## OsO4 in C2/c
r2SCANh results
average volume per atom: 16 Å3/atom
measured: OsO4 (C2): volume 16.43 Å³/atom (diffraction)

## strontium hexaferrite (SrFe12O19)
r2SCAN+U results
average volume per atom: 11 Å3/atom
measured: volume 10.39 Å³/atom (diffraction)

## ZrS3 in P2_1/m, no. 11
BEEF-vdW results
average volume per atom: 22 Å3/atom

## ZnSeO3 in Pbca
MS2 results
average volume per atom: 14 Å3/atom
measured: volume 13.40 Å³/atom (diffraction)